Calculated properties

compound & space group & case & method & remark & result & expt. \\
\hline
AlBNP & P3m1 & - & PBE+D3(BJ) & - & unit cell dimension a 3.161 angstrom; lattice parameter c 6.469 angstrom & - \\
SiSn & Cm & - & GGA-PBEsol & - & unit cell dimension a 14.00 angstrom; b-axis length 4.210 angstrom; lattice parameter c 7.366 angstrom; ρ 4.561 g/cm³; mean nearest-neighbour (NN) spacing 2.510 angstrom; β (conventional cell) 100.0 deg & - \\
PbGeSi₁₄ & P4̄2m & aluminum substitutional on silicon (site 5 of 5), 1 in 28 & GGA-PBE & - & unit cell dimension a 5.556 angstrom; lattice parameter c 11.33 angstrom; average distance from the dopant site to its 4 nearest neighbors 2.475 angstrom; relative change in volume per atom 0.768 % & - \\
CoAgCu & P3m1 & ruthenium substitutional on cobalt, 1 in 9 & GGA-PBEsol & not the ground state & unit cell dimension a 2.642 angstrom; lattice parameter c 6.504 angstrom; average distance from the dopant site to its 12 nearest neighbors 2.649 angstrom; relative change in volume per atom 0.854 % & - \\
NbP (niobium monophosphide) & I4₁md & - & GGA-PBE & - & unit cell dimension a 3.342 angstrom; lattice parameter c 11.45 angstrom & a = 3.34, c = 11.408 Å (β) \\
Ta4SeS & - & Cl substituting for S in a sheet, 1 in 4 & GGA-PBE & - & unit cell dimension a 3.349 angstrom; thickness between the outermost atoms 8.205 angstrom; average distance from the dopant site to its 5 nearest neighbors 3.090 angstrom; areal strain based on area per atom -0.767 % & - \\
Sr2RuSnO6 & I4/m & - & GGA-PBEsol & - & unit cell dimension a 5.580 angstrom; lattice parameter c 8.107 angstrom & - \\
PdCu₇ & Pmmm & - & LDA & - & unit cell dimension a 2.594 angstrom; b-axis length 5.109 angstrom; lattice parameter c 6.894 angstrom & - \\
Na₂MgSiO₄ & Pc & - & GGA-PBE & - & unit cell dimension a 5.334 angstrom; b-axis length 5.569 angstrom; lattice parameter c 8.816 angstrom & a = 5.26 Å (diffraction, on the paper's own axes) \\
GeSiO4 & Cmmm & - & GGA-PBEsol & - & unit cell dimension a 6.084 angstrom; b-axis length 6.141 angstrom; lattice parameter c 2.795 angstrom; ρ 5.239 g/cm³; mean nearest-neighbour (NN) spacing 1.815 angstrom; mean separation ⟨d⟩ between silicon and its 6 closest neighbors 1.805 angstrom & - \\
ordered Sn₀.₂Si₀.₈C & Cm & - & GGA-PBEsol & - & unit cell dimension a 10.52 angstrom; b-axis length 3.167 angstrom; lattice parameter c 7.782 angstrom & - \\
SnZrS₂Se₂ & P3m1 & - & r²SCAN+D3(BJ) & - & unit cell dimension a 3.738 angstrom; lattice parameter c 12.07 angstrom & - \\
Y2Ge2Te5 & P-3m1 & Sn substituting for Ge, 1 in 8 & rVV10 & - & unit cell dimension a 4.381 angstrom; lattice parameter c 17.62 angstrom; average distance from the dopant site to its 6 nearest neighbors 3.169 angstrom; relative change in volume per atom 1.104 % & - \\
CdHgZn2P2Cl2 & Pmm2 & - & GGA-PBEsol & - & unit cell dimension a 4.080 angstrom; b-axis length 8.686 angstrom; lattice parameter c 5.474 angstrom; ρ 4.935 g/cm³; mean nearest-neighbour (NN) spacing 2.395 angstrom; mean separation ⟨d⟩ between chlorine and its 2 closest neighbors 2.556 angstrom & - \\
Hf₂SnTe₆ & P3̄m1 & - & PBE+D3(BJ) & - & unit cell dimension a 3.960 angstrom; lattice parameter c 19.68 angstrom & - \\
β-trisilicon tetranitride & P6₃/m & - & GGA-PBE & - & unit cell dimension a 7.663 angstrom; lattice parameter c 2.927 angstrom & a = 7.61, c = 2.91 Å (β) \\
Ge2As2Te5 & P-3m1 & Bi substituting for Ge, 1 in 8 & rev-vdW-DF2 & - & unit cell dimension a 4.193 angstrom; lattice parameter c 16.49 angstrom; average distance from the dopant site to its 6 nearest neighbors 3.103 angstrom; relative change in volume per atom 1.006 % & - \\
ordered Si₁.₅Ge₀.₅C & C2 & arsenic substitutional on germanium, 25% As & GGA-PBEsol & - & unit cell dimension a 10.41 angstrom; b-axis length 4.659 angstrom; lattice parameter c 6.859 angstrom; average distance from the dopant site to its 4 nearest neighbors 2.352 angstrom; relative change in volume per atom -0.506 % & - \\
InB3P2Sb2 & R3m & - & GGA-PBE & - & unit cell dimension a 3.711 angstrom; lattice parameter c 37.18 angstrom & - \\
YScIn2N4 & R-3m & - & GGA-PBE & - & unit cell dimension a 3.366 angstrom; lattice parameter c 31.95 angstrom & - \\
In₃Ga₃Al₂N₈ & Cm & mercury substitutional on aluminum (site 1 of 2), 1 in 4 & GGA-PBE & - & unit cell dimension a 22.63 angstrom; b-axis length 3.354 angstrom; lattice parameter c 5.840 angstrom; average distance from the dopant site to its 4 nearest neighbors 2.269 angstrom; relative change in volume per atom 3.104 % & - \\
marcasite-type RuSb2 & Pnnm & - & GGA-PBEsol & - & unit cell dimension a 5.955 angstrom; b-axis length 6.663 angstrom; lattice parameter c 3.175 angstrom & a = 5.951, b = 6.674, c = 3.179 Å (X-ray diffraction, on the paper's own axes) \\
Ti2Nb2CN3 & I4/mmm & W substituting for Nb, 1 in 8 & GGA-PBEsol & - & unit cell dimension a 4.324 angstrom; lattice parameter c 8.598 angstrom; average distance from the dopant site to its 6 nearest neighbors 2.139 angstrom; relative change in volume per atom -0.497 % & - \\
TiSi₂O₆ & C222 & - & GGA-PBEsol & - & unit cell dimension a 5.155 angstrom; b-axis length 9.433 angstrom; lattice parameter c 5.827 angstrom; ρ 2.344 g/cm³; mean nearest-neighbour (NN) spacing 1.643 angstrom; mean separation ⟨d⟩ between silicon and its 4 closest neighbors 1.623 angstrom & - \\